Q: What does PET-OMat-S (machine-learned potential) give for GaInSc₂N₄ in Pm, No. 6?
A: The energy difference ΔE with respect to the Amm2 ordered configuration is -12.34 meV/atom.

Task: estimate the DFT-PBEsol result for SnSrO₂Br₂ in P4mm, No. 99 (remark: doubtful: it includes the strain energy of another functional's geometry).
Answer: enthalpy of formation -1.62 eV per atom

Q: What does DFT (r2SCAN) give for ZnAgGd₂ in P4/mmm, No. 123 (-2% biaxial strain in the (001) plane)?
A: The net magnetic moment μ is 3.79 μB per atom.

Task: estimate the GW (G0W0@HSE06) result for InAlCs₂C₄O₁₂ in P1̄, No. 2.
Answer: calculated electronic band gap 7.40 eV

Q: What does DFT (LDA) give for CH₄N₂Se in Pmc2₁, No. 26 (+5.4% shear strain between [100] and [001]) (remark: doubtful: the cell may not be fully relaxed)?
A: The shear stress σ_s is 0.059 GPa.

Task: estimate the DFT-PBEsol result for CuMnY₂Si₄ in Amm2, No. 38 (on the lattice of La2MnCuSi4).
Answer: calculated electronic band gap 0.00 eV

Q: What does HSE06+D3(BJ) give for W₃NbS₂Se₆ in P6̄m2, No. 187?
A: The calculated electronic band gap is 0.00 eV.

Task: estimate the DFT-PBEsol result for rock-salt rubidium hydride in Fm3̄m, No. 225.
Answer: calculated minimum direct energy gap 2.695 eV
In experiments on it, the optical gap is 4.91 eV (at an unstated temperature, by optical transmission).

Q: What does revM11 give for TaCrMg₂N₄ in P2/m, No. 10 (+1.5% uniaxial strain along [100])?
A: The net magnetic moment μ is 0.00 μB per atom.

Q: What does r2SCAN+D3(BJ) give for zirconium ditelluride in P6₃mc, No. 186?
A: The elastic constant C33 is 33.74 GPa, the elastic constant C44 is 8.04 GPa and the Poisson's ratio ν_H in the Hill approximation is 0.242.

Task: estimate the hybrid DFT (HSE06) result for Cu4ZnCdGe2S2Se6 in Cm (at 4.5 GPa).
Answer: largest Zn–ligand distance in the first coordination shell 2.473 Å and relative volume variation -5.886 %

Q: What does HSE06+D3 give for Mo3S4Se2 in Cm?
A: The shortest bond length from Mo to its first coordination sphere is 2.375 Å and the largest Mo–ligand distance in the first coordination shell is 2.506 Å.

Task: estimate the DFT (r2SCAN) result for ZnHg₂PbTe₄ in R3m, No. 160.
Answer: hole effective mass (harmonic mean over directions) 0.218 m₀

Q: What does SCAN+rVV10 give for C₆Cl₃F₃ in C2/c, No. 15?
A: The calculated electronic band gap is 3.85 eV.

Task: estimate the MS-B86bl result for AlNiCo in P3m1, No. 156.
Answer: density of states within about 0.2 eV of the Fermi energy 0.928 states/eV per atom, spin polarization near the Fermi level -49.94 % and maximum local spin moment 1.948 μ_B

Task: estimate the DFT (r2SCAN) result for Cd4MnPd5 in P4/mmm (spins alternating (001) planes).
Answer: density of states within about 0.4 eV of the Fermi energy 0.290 states/eV per atom and maximum local spin moment 3.981 μ_B

Q: What does DFT (LDA) give for MgZnLa2In2 in C2/m?
A: The density of states within about 0.4 eV of the Fermi energy is 0.933 states/eV per atom.

Q: What does CHGNet 0.3.0 (machine-learned potential) give for Fe₃YBa₂O₈ in P4/mmm, No. 123?
A: The mean atomic volume is 13.6 A^3/atom.

Q: What does optPBE-vdW give for ordered Sn₀.₁Ge₀.₃Si₀.₆ in Imm2, No. 44?
A: The enthalpy of formation is 0.06 eV per atom.

Q: What does DFT-PBEsol give for TaNbMn in Imma (spins alternating (100) planes)?
A: The mean atomic volume is 15.4 A^3/atom.

Task: estimate the MACE-MPA-0 (machine-learned potential) result for Ti₂Si₃C₅ in I4̄m2, No. 119.
Answer: G_H 68.91 GPa, aggregate Young's modulus Y (VRH) 182.4 GPa, elastic constant C11 322.9 GPa, elastic constant C12 45.81 GPa, elastic constant C13 137.3 GPa and elastic constant C33 265.8 GPa

Q: What does HLE17 give for SiCl₃ in R3̄, No. 148 (-2.4% biaxial strain in the (0001) plane, other dimensions held) (remark: doubtful)?
A: The hole effective mass (harmonic mean over directions) is 3.463 m₀.

Task: estimate the HSEsol result for Ga₂NSb in P3m1, No. 156 (at 5 GPa).
Answer: calculated electronic band gap 0.00 eV

Task: estimate the MACE-MPA-0 (machine-learned potential) result for Na2ZrSO6 in R-3.
Answer: mean atomic volume 10.7 A^3/atom

Q: What does OFR2 give for NiRh₆Mg in C2/m, No. 12?
A: The calculated electronic band gap is 0.00 eV.

Task: estimate the PET-OMat-S (machine-learned potential) result for InAu₈ in I4/mmm, No. 139.
Answer: lowest zone-center optical phonon frequency (negative if imaginary) 44.96 1/cm

Q: What does BLYP give for IrLaMgGe₂ in I4̄m2, No. 119?
A: The density of states within about 0.2 eV of the Fermi energy is 0.515 states/eV per atom.

Task: estimate the MS1 result for Zr2VS4Te2 in Cm.
Answer: density of states within about 0.2 eV of the Fermi energy 0.344 states/eV per atom, spin polarization near the Fermi level 56.71 % and maximum local spin moment 1.554 μ_B

Task: estimate the hybrid DFT (HSE06) result for CrCoLa₂O₆ in R3̄, No. 148.
Answer: mean atomic volume 11.3 A^3/atom

Task: estimate the DFT-PBEsol result for MnBaAs₂O₈ in C2/m, No. 12 (remark: doubtful).
Answer: CBM effective mass 1.39 m₀

Q: What does MACE-MPA-0 (machine-learned potential) give for LaCeCu2Sn2 in P-6m2?
A: The lowest zone-center optical phonon frequency (negative if imaginary) is -38.86 1/cm.

Task: estimate the HSE06+D3 result for InAlS₃ in R3m, No. 160 (remark: doubtful: two programs disagree under rev-vdW-DF2).
Answer: calculated electronic band gap 2.81 eV